Simulation summary

[PBE+D3] InGaZnO4 (R3m, no. 160), neutral O monovacancy (next to 1 Ga), under +0.8% of biaxial strain in the (0001) plane (on the ordered crystal's own axes), 28-atom cell, from the pure elements (remark: doubtful: it includes the strain energy of another functional's geometry): defect formation energy = 4.2 eV
[r²SCAN+rVV10] VW2CN2 (Amm2, no. 38), (010) slab, 7.1 Å film: E_vac − EF = 4.7 eV
[r2SCAN meta-GGA] geikielite (MgTiO3), (11-20) slab, 7.6 Å film: ionization potential = 7.1 eV
[DFT (PBE)] BaZrO3 (I4/mcm, no. 140), (100) slab, 9.0 Å film: ionization potential = 5.8 eV
[DFT (PBEsol)] Rh, (111) slab, 15.3 Å film: surface energy = 2.4 J/m^2
[DFT-LDA] InGaS2 (R3m, no. 160), isolated sheet, 1 layer: calculated bandgap energy = 1.8 eV
[DFT-LDA] PbCdTe2 (R-3m), neutral Pb-on-Te antisite, 28-atom cell: N(E) within ~0.4 eV of EF = 0.256 states/eV per atom
[r2SCAN meta-GGA] HfZr3Si4 (Pm) (remark: doubtful: it includes the strain energy of another functional's geometry): E_form = -0.9 eV atom⁻¹
[PBE0@PBE] Ba3SrF4I4, isolated sheet: calculated bandgap energy = 6.1 eV
[DFT (PBEsol)] SnSi7C6Ge2 (Pm, no. 6), Fe-on-Si substitution (site 4 of 7), 1 in 14: N(E) within ~0.4 eV of EF = 0.183 states/eV per atom, spin polarization P close to the Fermi level = -39.21 %, total spin magnetic moment of the cell = 2.558 Bohr magnetons, largest local spin magnetic moment μ_spin = 1.986 Bohr magnetons
[PBE+D3(BJ)] Ga3As2Bi (Cm, no. 8) (remark: doubtful: it includes the strain energy of another functional's geometry): E_form = -0.1 eV atom⁻¹
[DFT (PBE)] SrCdF4 (R-3m, no. 166), Sc-on-Sr substitution, 1 in 4: calculated widest DOS gap near the Fermi level EF = 3.888 eV, calculated occupied-unoccupied gap = 0.000 eV
[PET-OMat-S (machine-learned potential)] rutile TiO2, Hf-on-Ti substitution, 1 in 8: substitutional energy = -1.4 eV
[DFT (PBEsol)] Ge2SbAuTe5 (P3m1, no. 156), (11-20) slab, 6.4 Å film: E_vac − EF = 4.5 eV
[WC] CdZnSnO4 (Pmma, no. 51), neutral Zn monovacancy, 28-atom cell: total spin magnetic moment of the cell = 1.997 Bohr magnetons, largest local spin magnetic moment μ_spin = 0.504 Bohr magnetons
[rev-vdW-DF2] WHf2MoSe8 (Pmm2, no. 25): V/N = 23 Å^3/atom
[DFT (PBEsol)] InGa3PSb3 (Cm, no. 8): calculated bandgap energy = 0.0 eV
[DFT (PBEsol)] Ga2AlP2As (P3m1, no. 156): lattice constant a = 3.903 Å, unit cell dimension c = 9.568 Å, density = 3.990 g/cm³, nearest-neighbor distance averaged over all atoms = 2.371 Å, minimum atomic pair distance r_min = 2.350 Å
[DFT (PBEsol)] AuAgIn (F-43m): lattice constant a = 6.369 Å
[PBE+D3(BJ)] SbTe (P-3m1, no. 164), Cl-on-Te substitution (site 3 of 3), 1 in 18: lattice constant a = 4.289 Å, unit cell dimension c = 23.33 Å, average distance from the dopant site to its 6 nearest neighbors = 3.238 Å, ΔV_atom/V_atom = -0.247 %
[DFT (PBEsol)] NbSiC2 (R3m, no. 160): lattice constant a = 3.185 Å, unit cell dimension c = 16.59 Å, density = 4.955 g/cm³, nearest-neighbor distance averaged over all atoms = 1.954 Å, minimum atomic pair distance r_min = 1.914 Å
[DFT (PBE)] hexagonal MoP: lattice constant a = 3.240 Å, unit cell dimension c = 3.193 Å, density = 7.262 g/cm³, nearest-neighbor distance averaged over all atoms = 2.459 Å, minimum atomic pair distance r_min = 2.459 Å; vs expt.: a = 3.23, c = 3.2 Å (WC type), density = 7.34 g/cm³
[DFT (PBEsol)] Cs2SnBr2I4 (Imm2, no. 44), (110) slab, 13.2 Å film: surface energy = 0.1 J/m^2
[HSE06 hybrid DFT] tetragonal zircon BiVO4, (110) slab, 5.2 Å film: E_vac − E_CBM = 4.2 eV
[r2SCAN meta-GGA] Ga2AlSb3 (P3m1, no. 156), (11-20) slab, 6.6 Å film: ionization potential = 4.9 eV
[DFT (PBEsol)] Cs2HfCl6 (Fm-3m, no. 225), (111) slab, 11.9 Å film: calculated minimum direct band gap = 4.193 eV; vs expt.: bulk Cs2HfCl6 (Fm-3m): optical gap = 5.6 eV (powder, photoluminescence excitation maximum of the intrinsic 375 nm emission)
[vdW-DF-cx] 2H-MoTe2 (P6_3/mmc, no. 194): hole effective mass mh* harmonically averaged over directions = 1.397 m₀
[r2SCAN meta-GGA] GeSiO4 (C2/m), (100) surface, 8.7 Å film: E_vac − E_CBM = 5.6 eV
[DFT (PBEsol)] In2GaAlSb2As2 (Pmm2, no. 25): E_form = -0.1 eV atom⁻¹
[DFT (PBE)] Ni2Ge (Pnma), (100) surface, 7.7 Å film: N(E) within ~0.2 eV of EF = 0.715 states/eV per atom
[r2SCAN meta-GGA] TiNbSi4 (P2_1/m, no. 11): average distance d_avg from Nb to the 10 nearest atoms = 2.700 Å
[DFT (PBE)] ScNbGa2Sb2 (Amm2, no. 38), (010) slab, 7.9 Å film (remark: doubtful): N(E) within ~0.2 eV of EF = 0.705 states/eV per atom